Simulation summary

Compound, Space group, Case, Functional, Remark, Result, experiment
BaWP3, C2/m, -, DFT (r2SCAN), -, enthalpy of formation -0.47 eV/atom, -
C16H14IN3O2, P1, -, HSE06+D3(BJ), doubtful: it includes the strain energy of another functional's geometry, enthalpy of formation -0.07 eV/atom, -
Mn2Fe3Pt5, P4/mmm, -, DFT (PBEsol), not the ground state, volume 13.8 Å^3/atom, -
Rh21B6Sn2, Fm-3m, -, DFT (PBEsol), -, volume 12.5 Å^3/atom, -
Ag2Sc2Te3Se, Pc, -, hybrid DFT (HSE06), -, calculated band-gap energy 2.41 eV, -
FeNi3Ag, Cmcm, -, DFT (PBEsol), -, net magnetic moment μ 0.93 Bohr magnetons per atom, -
C4H8Cl2N8Zn, P2_1/c, at 3 GPa, r2SCAN+rVV10, -, direction-averaged hole mass mh (harmonic mean) 6.210 mₑ, -
HgZnSeTe, Pmn2_1, +0.5% uniaxial strain along [100], Stillinger-Weber (force field), -, volume 27.8 Å^3/atom, -
SiSe2, Ibam, -, HSE06+D3, -, unit cell dimension a 5.887 Å; b-axis lattice constant 10.44 Å; c 5.853 Å; crystal density 3.437 g/cm³; mean nearest-neighbour (NN) spacing 2.275 Å; shortest bond length from Si to its first coordination sphere 2.275 Å, "a = 5.76, b = 6.03, c = 9.76 Å (diffraction, on the paper's own axes), density 3.65 g/cm³"
HfMnPd6, P4/mmm, -, DFT (r2SCAN), -, net magnetic moment μ 0.57 Bohr magnetons per atom, -
LiNGeO, R-3, -, hybrid DFT (HSE06), -, volume 13.5 Å^3/atom, -
GdCuSi, P63/mmc, -4.5% biaxial strain in the (10-10) plane, DFT (r2SCAN), -, calculated band-gap energy 0.00 eV, -
LiLuS2, R-3m, -, DFT (PBEsol), -, B0 55 GPa, -
SnMo3Se3Te5, P3m1, -, rev-vdW-DF2, -, density of states N(E) averaged over approximately EF ± 0.4 eV 0.250 states/eV per atom, -
RbScGaF7, Amm2, -, hybrid DFT (HSE06), -, volume 13.7 Å^3/atom, -
VMnFeAl, F-43m, -, DFT (r2SCAN), doubtful, volume 13.4 Å^3/atom, -